Simulation summary

According to LDA, Co3Fe3Si2 [R3m] has a lattice constant a of 3.880 Å, a lattice constant c of 19.02 Å, a density of 8.047 g/cm³, a mean distance to the nearest neighbour of 2.366 Å, a shortest distance from Co to its first shell of neighbours of 2.361 Å and a longest distance from Co to its first shell of neighbours of 2.394 Å. Experiment gives Sn4MnTi (P6222) a = 5.554, c = 14.033 Å. At the PBE level, Sn4MnTi [P6_222] shows a lattice constant a of 5.638 Å and a lattice constant c of 14.13 Å.